| crystal | symmetry | system | method | result | measured |
|---|---|---|---|---|---|
| BaPo | Fm-3m, cubic | - | r²SCAN+rVV10 | calculated energy gap 1.74 eV | - |
| BiZnO2Cl | P21/m, monoclinic | - | r2SCAN meta-GGA | ΔEf -1.45 eV atom⁻¹ | - |
| La2Ni3P4 | P-4m2 | - | r2SCAN meta-GGA | atomic volume 16.6 A^3/atom | - |
| NiMnF6 | R-3 | transition: Curie | r²SCAN+U fit to orders, Monte Carlo | TC (energy-mapping method) 45 K | Curie temperature = 39 K (ordered VF3 type) |
| OsGa3 | P42/mnm, tetragonal | - | HSE06 hybrid DFT | calculated minimum direct band gap 1.48 eV; calculated Eg^SOC 1.14 eV | - |
| CaN2 | I4/mmm | (110) surface | r2SCAN meta-GGA | vacuum work function 2.12 eV | - |
| MgCu2-type LaAl2 | - | - | r2SCAN meta-GGA | shear modulus 48 GPa; Young's modulus E 118 GPa | - |
| ordered Ta0.5Nb0.5C | R-3m, rhombohedral | - | r2SCAN meta-GGA | shear modulus 224 GPa; Young's modulus E 547 GPa | - |
| alpha-V3S | - | - | r2SCAN meta-GGA | atomic volume 12.5 A^3/atom | volume = 12.86 Å³/atom (diffraction) |
| YPaO4 | I41/amd | - | the RPA on the volume (on r²SCAN's orbitals) | volume in the random-phase approximation 12.77 A^3/atom | - |
| Ba8Mn8O23 | Amm2, orthorhombic | - | r²SCAN+U | net magnetization 0.00 Bohr magnetons per atom | - |
| Al2O3 | Cc | (010) surface | r2SCAN meta-GGA | VBM depth below vacuum 7.94 eV | - |
| Hf4O | Cmce, orthorhombic | - | r2SCAN meta-GGA | bulk modulus K 146 GPa | - |
| Mg3In | P63/mmc | - | r2SCAN meta-GGA | ρ 3.51 g/cm³; energy of cohesion 1.99 eV atom⁻¹; DOS at EF 0.431 per eV per atom | - |
| Y11Rh4In9 | Cmmm | - | r²SCAN, from the elastic constants | polycrystalline P-wave velocity VP 4.20 km/s; polycrystalline shear wave velocity vs 2.32 km/s; elastic Debye temperature 265 K | - |
| AgCoF5 | C2/c | - | HSE06 hybrid DFT | atomic volume 14.4 A^3/atom | volume = 13.41 Å³/atom (293 K, diffraction) |